Calculated properties

formula  space group  system  theory  remark  calculated energy gap [eV]  measured
Ge3 S4 Te2  P-3m1  -  rVV10  -  0.00  -
Ca3In2Ga  Cmmm  -  rev-vdW-DF2  -  0.00  -
intermetallic WRuNi2  I-4m2  -  PBEsol+DMFT  -  0.00  -
S3 Ta1 Te1 Zr1  P3m1  -  HSE06+D3(BJ)  -  0.00  -
Se1 Te1 Zn2  Pmn21  -  MN12-SX  -  1.87  ZnSe0.5Te0.5 (alloy, F-43m): band gap 2.12 eV
Hf3NbC2N2  Pmm2  -  hybrid DFT (HSE06)  -  0.00  -
Lu2GaAl2N5 (lutetium gallium aluminum nitride)  I-4m2  -  HISS  -  3.66  -
Nb2PbC  P63/mmc  on the lattice of Nb2GaC  DFT-PBEsol  -  0.00  -
C2 Sb2 Ti3 V1  P3m1  -  DFT-PBEsol  -  0.00  -
Mg3 O8 Si2 Zn1  Cm  +2% uniaxial strain along [001]  RS-DDH  -  6.78  -
Ir1 P1 S1  P213  -  evGW0@r2SCAN  -  2.25  -
Bi1 F1 Te1  P63mc  -1% biaxial strain in the (0001) plane  DFT-PBEsol  -  1.14  -
Ti4PtZn  Cmmm  on the lattice of Hf4PtZn  r2SCAN+SOC  -  0.00  -
Bi1 Ga2 P1  I-42d  -  HSE12s+SOC  -  0.24  -
B3 TiN  -  -  r2SCAN+SOC  -  0.00  TiN (rock-salt (B1), Fm-3m): band gap 0 eV (a metal, no gap)
CsKAg2Te2 (cesium potassium silver telluride)  P-3m1  -  hybrid DFT (HSE06)  -  1.34  -
BaMg2O3 (barium magnesium oxide)  P-3m1  -  DFT (r2SCAN)  -  1.86  -
Bi1 S6 Sb1 Y2  Pm  -  r2SCAN+SOC  -  0.98  -
H3 Nb2 Ta1 Te6  Cm  -  DSH  -  1.63  -
Sc3LuO6  P3m1  -  DFT (LDA)  -  3.35  -
CsKZnO2  I4mm  -  r2SCAN+D3(BJ)  -  2.37  -
ScSbFe2O6  R3  -  DFT (r2SCAN)  not the ground state  0.00  -
F1 Ir1 S1  P3m1  at 4 GPa  evGW0@r2SCAN  -  2.37  -
BeO (beryllium oxide)  P42/mnm  +1% uniaxial strain along [001]  DFT (r2SCAN)  -  7.99  unstrained BeO (wurtzite, P63mc): band gap 10.6 eV
Na2ThSnS4 (sodium thorium tin sulfide)  P2/m  -  hybrid DFT (HSE06)  -  1.86  -
ScZr4TiSi4 (scandium zirconium titanium silicide)  P4/m  -  HISS+SOC  -  0.00  -
HfTi5Mo2Ga4  C2/m  +2.4% biaxial strain in the (001) plane, other dimensions held  hybrid DFT (HSE06)  -  0.00  -
Al2 B3 N5  R3m  -1.5% biaxial strain in the (0001) plane  HLE17  -  3.67  -
CdSO4  Cmcm  on the lattice of MgSO4  MS2  -  4.39  -
intermetallic Ta2WRu  F-43m  -  HSEsol  -  0.00  -
BaGaAs  P3m1  on the lattice of BaGaSb  hybrid DFT (HSE06)  -  0.72  -
CsRbCa2As2 (cesium rubidium calcium arsenide)  P4mm  on the lattice of CsRbCa2P2  PBE0  -  2.84  -